Simulation summary

Within SevenNet-0 (machine-learned potential), CoCu [Pm-3m] is found to have a K0 of 186 GPa. half-Heusler LuNiBi (biaxial ε∥ = -1.5%, (001) plane) was studied in DFT-PBE, where its atomic volume equals 21.6 Å^3/atom. α-CsPbI3 [Pm-3m] was studied in DFT-PBE, where its atomic volume equals 52.6 Å^3/atom. As measured, CsPbI3 (Pnma) has a volume of 47.46 Å³/atom (295 K, diffraction). Within revPBE+D3(BJ), K2NaAlF6 [#225] (biaxial ε∥ = +3%, (110) plane) is found to have an atomic volume of 14.4 Å^3/atom. As measured, unstrained K2NaAlF6 (Fm-3m) has a volume of 13.36 Å³/atom (diffraction). perovskite MgGeO3 was studied in SevenNet-l3i5 (machine-learned potential) (remark: without LO-TO splitting), where its highest Γ-point phonon frequency equals 709 cm⁻¹. Experimentally, MgGeO3 (R-3) has a highest zone-centre phonon of 722 cm⁻¹ (powder, Raman and infrared spectroscopy). Ti4GeSi [#187] was studied in DFT-PBE, where its enthalpy of formation equals -0.59 eV/atom. B2 CuZr (-0.8% axial strain in the [110] direction) was studied in DFT-PBE, where its atomic volume equals 17.5 Å^3/atom. WMoCSi [#156] (biaxial ε∥ = +1%, (0001) plane) was studied in DFT-PBEsol, where its strain perpendicular to the (0001) plane equals -0.664 %.